DFT results

Ga4CdSb4S (space group R3m), temperature: 300 by HSE06 -> lattice thermal conductivity along c at 300 K by the Boltzmann equation in HSE06 9.04 W/(m K)
AlGaMgTe4 (space group I-4) by r²SCAN -> shear modulus 17 GPa, Young's modulus 43 GPa
Zn5Te4S (space group Imm2) by AMSET without the carriers' screening of phonons (r2SCAN's bands fitted to HSE06's, with spin-orbit coupling) -> mobility of holes at 900 K by AMSET 18 cm²/(V s), peak power factor with holes at 900 K by AMSET 8.9 μW/(cm K²), Seebeck coefficient with 10¹⁹ holes per cm³ at 900 K by AMSET 386 μV/K, peak figure of merit with holes at 900 K for an assumed lattice 0.58, mobility of holes at 900 K by AMSET along the second-best axis 12 cm²/(V s), rate at which polar phonons scatter holes in the pure crystal at 900 K 168.5 per ps
CdMgO2 (space group Pmc21) by HSE06, of the electrons alone, at long wavelengths -> birefringence 0.035, refractive index 1.861
KPd2Pb2 (space group C2/m) by r²SCAN -> net magnetic moment 0.00 μB per atom
ZrSc5N4 (space group C2/m) by r2SCAN, with independent particles -> film's extinction coefficient k at 248 nm 1.27, film's refractive index n at 248 nm 2.31
MnTaO4 (space group P2/c) by r²SCAN -> net magnetic moment 0.00 μB per atom
Mo2K2O7 (space group P-1) by r²SCAN -> volume 16.0 Å³ per atom [experiment: volume 15.79 Å³/atom (diffraction)]
AlInCu2Se3S (space group P1) by AMSET without the carriers' screening of phonons (r2SCAN's bands fitted to HSE06's, with spin-orbit coupling) -> share of polar phonons in the pure crystal's scattering of holes at 600 K 96 %, ratio of the best axis's peak power factor with holes at 600 K by AMSET to the worst axis's at that doping 1.1, peak power factor with holes at 600 K by AMSET along the best axis 22.8 μW/(cm K²), conductivity with 10¹⁹ holes per cm³ at 600 K by AMSET 20 S/cm, mobility with 10¹⁹ holes per cm³ at 600 K by AMSET 13 cm²/(V s)
Hf2GeSi (space group Amm2) by r²SCAN -> formation energy -0.76 eV per atom
TiS (space group P63/mmc) by PBEsol -> bulk modulus 155 GPa
Ba2HfO4 (space group I4/mmm) by an optimally tuned hybrid with spin-orbit coupling -> computed band gap 5.52 eV
ZrMo2O8 (space group C2/c) by G0W0 with spin-orbit coupling -> computed band gap 4.79 eV
BaGe7N10 (space group Pc) by AMSET (on r2SCAN's bands) -> mobility of electrons in the photodiode 36.9 cm²/(V s), mobility of holes in the photodiode 0.8 cm²/(V s)
AlFe3Hf2 (space group R-3m) by r²SCAN -> bulk modulus 138 GPa
BeCu2GeTe4 (space group I-42m) by r2SCAN+rVV10 -> density 5.90 g/cm³, energy above competing phases 32 meV/atom, cohesive energy 3.45 eV/atom
chalcopyrite SnBeAs2 (space group I-42d) by HSEsol -> computed least direct gap 1.43 eV, computed band gap with spin-orbit coupling 1.14 eV, density 5.33 g/cm³, energy above competing phases -66 meV/atom
FeLa3O6 (space group Cmc21) by r2SCAN, for one domain at 0 K -> size of the longitudinal piezoelectric coefficient d along c 0.8 pC/N
CoHoGe (space group Pnma) by r²SCAN -> shear modulus 61 GPa, Young's modulus 148 GPa
alpha-quartz BeF2 by r²SCAN -> net magnetic moment 0.00 μB per atom
Pd9Zr2Ca (space group P4/mmm) by r²SCAN -> product of λ and the phonons' mean square energy in r2SCAN, with any correction for spin-orbit coupling 39 meV², logarithmic mean energy of the phonons that couple in r2SCAN, with any correction for spin-orbit coupling 16.4 meV
NbV3O8 (space group Cm) by HSE06, on the structure from r2SCAN+U, of the electrons alone, at long wavelengths -> birefringence 0.154, refractive index 2.243
ScCu4In (space group F-43m) by r²SCAN -> density 7.94 g/cm³, energy above competing phases -63 meV/atom, states at Fermi level 0.07 per eV per atom
CaPtP (space group P63/mmc) by r2SCAN+rVV10 -> net magnetic moment 0.00 μB per atom